B4Be4Na2O11 (#1) by vdW-DF2 → a 8.969 Å, lattice parameter b 12.915 Å, unit-cell parameter c 15.454 Å, unit-cell parameter α 90.01 °, β angle 89.98 °, γ 69.62 °
La-Au compound LaAu (#62) by r2SCAN+rVV10 → a 7.590 Å, lattice parameter b 4.841 Å, unit-cell parameter c 5.905 Å; vs experiment: a = 7.605 Å (single crystal, 295 K, single-crystal X-ray diffraction, on the paper's own axes)
cubic perovskite GeO3Sr by r2SCAN+rVV10 → a 3.793 Å
tetragonal spinel Mn3O4 by BEEF-vdW → a 5.795 Å, unit-cell parameter c 9.716 Å; vs experiment: a = 8.14 Å (α, hausmannite, tetragonal, large F-centred cell, approximate, X-ray diffraction)